V₂MoO₈ (Cmm2) | hybrid DFT (HSE06) | calculated E_gap 2.06 eV
Ag₅Al₆ (Immm), at a pressure of 3 GPa | DFT (r2SCAN) | calculated E_gap 0.00 eV
GeAsS3 (C2/m), on the lattice of SiAsS3 | hybrid DFT (HSE06) | calculated E_gap 2.08 eV
Sc₂TiZnN (P4/mmm), under uniaxial strain of -4.5% in the [001] direction | N12-SX | calculated E_gap 0.00 eV
In₃GaAl₃P₇ (R3m), under biaxial strain of +2% in the (0001) plane | DFT-PBEsol | calculated E_gap 0.90 eV
hexagonal K3Bi (P63/mmc), at 4 GPa | HSE06@PBE | calculated E_gap 0.95 eV
MgAg₂SiTe₄ (I4̄2m) | DFT (r2SCAN) | calculated E_gap 0.96 eV
davemaoite (calcium metasilicate) (Pm3̄m) | DD-RSH-CAM | calculated E_gap 7.76 eV
Fe₅Si₇ (I4mm), under biaxial strain of -2% in the (001) plane | DFT (r2SCAN) | calculated E_gap 0.00 eV
ordered Cd₀.₅Zn₀.₅Te (P4̄m2), under uniaxial strain of +3% in the [110] direction, other dimensions fixed | DFT-PBEsol | calculated E_gap 0.68 eV
Au₂Pb₅ (R3̄m), at a pressure of 1 GPa | hybrid DFT (HSE06) | calculated E_gap 0.00 eV
TiSn₂PtS₈ (Cm) | rev-vdW-DF2 | calculated E_gap 0.00 eV
C₈H₄As₂ (P2₁/c), at a pressure of 4.5 GPa | MVS (remark: doubtful: so small a gap may close between the k-points) | calculated E_gap 0.07 eV
ordered RuAs₁.₅P₀.₅ (Pm), under biaxial strain of -2.4% in the (001) plane | hybrid DFT (HSE06) | calculated E_gap 0.79 eV
NbRuIrCu (Pmmm), -1.2% biaxial strain in the (001) plane | optB88-vdW | calculated E_gap 0.00 eV
Ru₂CoAl₃ (P4/mmm) | hybrid DFT (HSE06) | calculated E_gap 0.00 eV
InSb (Pmna), -1.5% uniaxial strain along [001] | hybrid DFT (HSE06) | calculated E_gap 0.00 eV [observed: unstrained InSb (F-43m): band gap 0.16 eV]
BaCaAg2As2 (P-3m1), -0.75% uniaxial strain along [11-20] | r²SCAN0 | calculated E_gap 1.41 eV
Pd₂Ni₃In₂ (C2/m), sheared by +4.5% between the [100] and [010] axes | TASK | calculated E_gap 0.00 eV
AgCo₄Ni₃ (P3m1), under biaxial strain of -1.5% in the (0001) plane | DFT-PBEsol | calculated E_gap 0.00 eV
SnTiBr₆ (C2/m) | DSH | calculated E_gap 1.88 eV
Au₂Si (Fm3̄m) | WC | calculated E_gap 0.00 eV
SnTi3Se6Te2 (P3m1), at 4.5 GPa | PBEsol+DMFT | calculated E_gap 0.00 eV
zinc gallate (ZnGa₂O₄) (Cmcm) | DFT-PBEsol | calculated E_gap 1.76 eV
Pb₂AlTaO₆ (Fm3̄m) | DFT (r2SCAN) | calculated E_gap 3.21 eV
BaPb₂Ta₂O₈ (R3m) | DFT (r2SCAN) | calculated E_gap 4.07 eV
LaYSbBi (R3m), under uniaxial strain of +2% in the [112̄0] direction | HISS+SOC | calculated E_gap 0.00 eV
manganese metagermanate (MnGeO₃) (C2/c), spins antiparallel between neighbouring (001) planes | DFT-PBEsol | calculated E_gap 0.15 eV
TaGe (Cmmm) | mBEEF | calculated E_gap 0.00 eV
La₂AgAuO₄ (P1̄), under uniaxial strain of +2% in the [010] direction | DD-r²SCANH | calculated E_gap 3.42 eV
ordered Na₀.₂₅Li₀.₇₅O (P1̄), ordered P1̄ structure with 44% unlike-atom pairs | hybrid DFT (HSE06) (remark: doubtful: the cells may differ in a second way, such as a distortion that only some of them made, so their differences needn't come from the stated change) | calculated E_gap 4.61 eV
Zr3Ti3N (P1) | DFT-PBEsol | calculated E_gap 0.00 eV